Computed values

Task: estimate the HSE06 result for Ba2CuSe3 (space group P4/nmm).
Answer: volume 29.4 Å³ per atom

Q: What does r²SCAN give for CaMg5Bi3 (space group P2/m)?
A: The volume is 28.5 Å³ per atom.

Q: What does r2SCAN+rVV10 give for AgCu2SbO4 (space group C2/c)?
A: The volume is 13.5 Å³ per atom.

Task: estimate the r2SCAN+rVV10 result for Sn3NbTe5 (space group P3).
Answer: volume 31.1 Å³ per atom

Q: What does r²SCAN give for Zr2MnCoSi2 (space group P21/m)?
A: The volume is 15.5 Å³ per atom.

Q: What does r²SCAN give for Ba2Sb2Te5 (space group P2_1)?
A: The volume is 38.2 Å³ per atom.

Task: estimate the r2SCAN+rVV10 result for Mn5AgAs2 (space group Pmmn).
Answer: volume 15.6 Å³ per atom

Task: estimate the r²SCAN result for WCoB (space group Pnma).
Answer: volume 10.1 Å³ per atom
In experiments on it, the volume is 10.20 Å³/atom (diffraction).